Computed values

CsRb3Br4 (Pm-3m) was studied in PBEsol, where its transverse speed of sound in a polycrystal equals 1.362 km/s and its elastic Debye temperature equals 130.2 K. Within PBE, cubic lanthanum dihydride (+1% equibiaxial strain in (001)) is found to have a density of states within about 0.2 eV of the Fermi level of 0.330 states/eV per atom, a mean Fermi velocity of 4.935 10⁵ m/s, an energy relative to the unstrained cell of 0.765 meV/atom and a mean in-plane stress, positive in tension of 0.888 GPa. C2TaTi (P4/mmm) was studied in PBEsol, where its resistivity from phonons at 300 K (in the basal plane) equals 13.93 μΩ cm, its resistivity from phonons at 300 K (along c) equals 12.89 μΩ cm, its electron-phonon coupling constant λ equals 0.474 and its electrons' mean free path at 300 K equals 7.202 nm. Within AM05, hcp yttrium (remark: without LO-TO splitting) is found to have a highest zone-center phonon frequency of 153 cm⁻¹. cubic antiperovskite Ca3NSb (under uniaxial strain of +3.6% in the [001] direction) was studied in PBEsol, where its density equals 3.749 g/cm³, its mean distance to the nearest neighbour equals 2.605 Å, its shortest distance from N to its first shell of neighbours equals 2.387 Å, its longest distance from N to its first shell of neighbours equals 2.487 Å and its mean transverse strain equals -0.548 %. Within PBEsol, rutile-type osmium dioxide (at 5 GPa) is found to have a lattice constant a of 4.425 Å, a lattice constant c of 3.173 Å, a density of 11.88 g/cm³, a mean distance to the nearest neighbour of 1.934 Å, a shortest distance from Os to its first shell of neighbours of 1.934 Å and a longest distance from Os to its first shell of neighbours of 1.986 Å. In experiments on OsO2 (tetragonal, P42/mnm) at ambient pressure, a = 4.51, c = 3.19 Å and the density is 11.37 g/cm³ (294 K). tetragonal diplatinum silicide was studied in PBEsol, where its resistivity from phonons at 300 K (in the basal plane) equals 4.697 μΩ cm, its resistivity from phonons at 300 K (along c) equals 3.501 μΩ cm, its electron-phonon coupling constant λ equals 0.263 and its electrons' mean free path at 300 K equals 35.92 nm. Experiment gives Pt2Si (I4/mmm) a resistivity of 35.2 μΩ cm (film, 295 K, four-point probe). α-CsCl (Pm-3m) was studied in PBE, where its computed band gap equals 5.36 eV. When CsCl (Pm-3m) is measured, the band gap is 8.3 eV (CsCl type, mostly low-temperature values).